DFT results

Formula & Space group & Case & Theory & Volume [Å³/atom] & observed \\
\hline
orthorhombic ZrRhSn & Pnma, #62 & - & r2SCAN & 19.4 & - \\
rhombohedral HfZrRe2Tc2 & R3m, #160 & - & r2SCAN & 17.0 & - \\
tetragonal Tl4GeTe4 & P-42_1c, #114 & - & r²SCAN+rVV10 & 36.9 & - \\
BaRh3PbP2 & R-3m & - & r2SCAN & 22.7 & - \\
orthorhombic BaCoF4 & Cmc2_1, #36 & - & r²SCAN+U & 14.9 & volume = 15.11 Å³/atom (296 K, diffraction) \\
cubic YbOCl & P2_13, #198 & - & r²SCAN+rVV10 & 17.1 & - \\
monoclinic CdGe2O5 & C2/c, #15 & - & r2SCAN & 11.3 & - \\
triclinic Zn5(ClO4)(NO3)9 & P1, #1 & - & r²SCAN+rVV10 & 11.7 & - \\
rhombohedral TlBiCdTe3 & R3m, #160 & - & r²SCAN+rVV10 & 35.1 & - \\
Li2InGaTe4 & I-42m & - & HSEsol & 30.2 & - \\
monoclinic LiFe2F7 & C2/c, #15 & - & r²SCAN+U & 13.5 & - \\
Co3IrBe4 & Cmmm & - & PBE & 9.4 & - \\
scheelite-type RbIO4 & - & - & r2SCAN & 19.1 & volume = 19.04 Å³/atom (diffraction) \\
monoclinic Sr2CoIrO6 & C2/m, #12 & - & r²SCAN+U & 12.5 & - \\
orthorhombic K2CuAs & Cmcm, #63 & - & HSE06 & 28.4 & - \\
monoclinic RbBiSb & C2/m, #12 & - & r²SCAN+rVV10 & 38.9 & - \\
hexagonal Li4PtSn & P6/mmm, #191 & - & r2SCAN & 15.4 & - \\
BPO4 & C2221 & - & r2SCAN & 10.2 & BPO4 (P3121): volume = 9.48 Å³/atom (diffraction) \\
monoclinic AgNiCl4 & P2/m, #10 & - & r²SCAN+U+rVV10 & 21.6 & - \\
tetragonal La2Be2TiO7 & P-42_1m, #113 & - & r2SCAN & 12.4 & - \\
monoclinic Na3Cu2SbO6 & C2/m, #12 & - & r2SCAN & 11.3 & - \\
tetragonal BaAg2O2 & I4_1/amd, #141 & - & r2SCAN & 18.5 & - \\
trigonal Ra2SrI6 & P-3m1, #164 & - & r²SCAN+rVV10 & 47.2 & - \\
tetragonal TiAu2 & I4/mmm, #139 & no spin & r2SCAN & 16.8 & TiAu2 (I4/mmm): volume = 16.74 Å³/atom (diffraction) \\
tetragonal Li2GaAlSe4 & I-4, #82 & - & HSEsol & 22.9 & - \\
PbFCl-type SrBrF & - & - & r²SCAN+rVV10 & 21.5 & - \\
hexagonal Ca2Rh3Al & P6_3/mmc, #194 & no spin & r2SCAN & 17.7 & - \\
cubic Hg3S2F2 & I2_13, #199 & - & PBE & 21.2 & volume = 19.26 Å³/atom (diffraction) \\
cubic quadruple perovskite PrMn7O12 & - & - & r2SCAN & 10.3 & - \\
π-YBO3 & - & - & r2SCAN & 10.9 & YBO3 (Cmcm): volume = 10.89 Å³/atom (diffraction) \\
RbH2PO4 & P21 & - & r2SCAN & 13.2 & RbH2PO4 (Fdd2): volume = 13.04 Å³/atom (diffraction) \\
hexagonal CsRbLu2O4 & P-6m2, #187 & - & r²SCAN+rVV10 & 16.8 & - \\